Calculated properties

With HSE06 hybrid DFT, we obtain for a Mn substitutional on Si in Ge₅Si (P6₃mc, no. 186) (1 out of 6) (remark: doubtful: the moment doesn't fit the electron count, so bands are partly filled on this k-mesh) a computed gap between the highest occupied and lowest unoccupied levels of 0.000 eV, a M_tot per cell of 4 Bohr magnetons and a maximum site-projected spin moment of 4.081 Bohr magnetons.

With GGA-PBE, we obtain for a (110) slab of lithium silver telluride (LiAgTe) (F4̄3m, no. 216) (6.9 Å thick layer) an ionisation energy of 4.30 eV.

With DFT-LDA, we obtain for ScSbSe₂Te (R3m, no. 160) a lowest Γ-point phonon frequency excluding acoustic modes (imaginary reported as negative) of 52.97 cm⁻¹.

In the lab, bulk Pd3Fe (Pm-3m) shows a band gap of 0 eV (a metal, no gap). With GGA-PBE, we obtain for L12 Pd₃Fe(111) (8.8 Å thick layer) a computed band gap Eg of 0.00 eV.

With EAM (force field), we obtain for the Ta-Mo compound TaMo₂ (Fmmm, no. 69) a volume per atom of 16.3 Å³ per atom.

Calculations on a (101̄0)-oriented film of potassium hexafluororhodate(IV) (t ≈ 10 Å, outermost K atoms replaced with Na) with GGA-PBEsol yield an E_vac − EF of 6.19 eV.

With DFT-LDA, we obtain for a (112̄0) slab of indium gallium magnesium oxide (InGaMgO₄) (R3m, no. 160) (8.4 Å thick layer) (remark: doubtful: it includes the strain energy of another functional's geometry) an E_surf of 1.51 J m-2.

Calculations on Pb₃S₂Se (Immm, no. 71) with GGA-PBEsol yield a bulk elastic modulus of 58 GPa.

Calculations on a two-dimensional structure of Ge₅SiAsP₅ with DFT-LDA (remark: doubtful) yield an electron affinity χ of 4.42 eV.

With r2SCAN meta-GGA, we obtain for indium gallium aluminum nitride (InGaAl₂N₄) (Pm, no. 6) (remark: doubtful: it includes the strain energy of another functional's geometry) a heat of formation of -0.92 eV atom⁻¹.

With GGA-PBEsol, we obtain for Hf₂Ti₄C₃N₃ (Cm, no. 8) a density of states within about 0.4 eV of the Fermi energy of 0.301 states/eV per atom.

With HSE06@PBE, we obtain for a two-dimensional structure of W₂Mo₂S₅Se₃ (Cm, no. 8) (layer number N = 1) a computed minimum vertical band gap of 2.166 eV.

Calculations on Mg₂SSe(112̄0) (R3m, no. 160) (8.3 Å thick layer) with r2SCAN meta-GGA yield a computed band gap Eg of 3.50 eV.

With GGA-PBEsol, we obtain for a (0001) slab of Ta-Mo compound TaMo₄ (R3̄m, no. 166) (9.1 Å thick layer) a ⟨dNN⟩ of 2.569 Å, a film thickness (nucleus to nucleus) of 7.615 Å and a shortest interatomic distance d_min of 2.466 Å.

With GGA-PBEsol, we obtain for an I substitutional on Te (site 6 of 7) in Bi₂Sb₄Se₂Te₇ (Cm, no. 8) (7.14% I-doped) a unit-cell parameter a of 22.20 Å, a unit-cell parameter b of 4.279 Å, a c-axis lattice parameter of 10.30 Å, a mean dopant-site bond length (CN = 3) of 3.210 Å and a volumetric strain based on volume per atom of 1.992 %.

With DFT-LDA, we obtain for a sheet of TiSnSSe3 (Pm) (1 layer) (remark: doubtful) an E_vac − EF of 6.13 eV.

Calculations on δ′-niobium nitride(101̄0) (P6₃/mmc, no. 194) (10.2 Å thick layer) with DFT-LDA yield a density of states within about 0.2 eV of the Fermi energy of 0.505 states/eV per atom.

With GGA-PBE, we obtain for a (101̄0) slab of Ni-Au compound NiAu (R3̄m, no. 166) (5.7 Å thick layer) a magnetization M of 0.30 Bohr magnetons per atom.

With optB88-vdW, we obtain for indium gallium aluminum phosphide (In₃Ga₂AlP₆) (Pm, no. 6) an average electron effective mass of 0.09 m_e.

With GGA-PBE, we obtain for ZrGe₂O₆ (C222, no. 21) (remark: doubtful) a directionally averaged hole effective mass (harmonic mean) of 2.844 m_e.

With LAK, we obtain for a neutral missing Ti atom (6-fold site) in BST50 (P4mm, no. 99) (40-site supercell) (remark: doubtful) a M_tot per cell of 4 Bohr magnetons.

With PBE+D3, we obtain for In₄GaP₃As₂ (R3m, no. 160) a computed band gap Eg of 0.00 eV.

Measurements on ZnS (zincblende, F-43m) find an electron affinity of 3.9 eV. Calculations on wurtzite zinc sulfide(101̄0) (13.0 Å thick layer) with HSE06 hybrid DFT yield an electron affinity χ of 2.92 eV.

Calculations on Ti₃WCN (Imm2, no. 44) with r2SCAN+SOC (remark: doubtful: it includes the strain energy of another functional's geometry) yield a heat of formation of -0.91 eV atom⁻¹.

Calculations on yttrium scandium nitride (YScN₂) (P4/mmm, no. 123) with HSE06 hybrid DFT yield a computed band gap Eg of 1.02 eV.

Calculations on Cd₂Hg₂S₃Se(112̄0) (P3m1, no. 156) (10.7 Å thick layer) with HSE06 hybrid DFT yield a computed band gap Eg of 2.08 eV.

Calculations on a (010) slab of cobalt vanadium selenide (CoV₂Se₄) (C2/m, no. 12) (8.3 Å thick layer) with GGA-PBEsol (remark: doubtful: a missing or small moment may come from starting with too little spin, or none) yield a density of states within about 0.2 eV of the Fermi energy of 0.867 states/eV per atom.

With GGA-PBEsol, we obtain for Ti₂HfCN₂(110) (I4/mmm, no. 139) (4.4 Å thick layer) an E_vac − EF of 2.76 eV.

With PBE+D3(BJ), we obtain for the neutral H interstitial in indium gallium selenide (InGaSe₂) (P6̄m2, no. 187) (32-site supercell) a maximum host-atom displacement Δr_max of 0.509 Å.

Calculations on a two-dimensional structure of manganese bismuth telluride (MnBi₂Te₄) (R3̄m, no. 166) (2 monolayers) with LDA (VWN) yield a maximum site-projected spin moment of 4.236 Bohr magnetons.

Calculations on Fe₂SeTe(112̄0) (P6̄m2, no. 187) (4.0 Å thick layer) with GGA-PBE yield an E_vac − EF of 4.83 eV.

In experiments on Sr4Bi3 (I-43d), a = 10.101 Å (single crystal, single-crystal X-ray diffraction). Calculations on the Sr-Bi compound Sr₄Bi₃ (I4̄3d, no. 220) with DFT-LDA yield a unit-cell parameter a of 9.903 Å.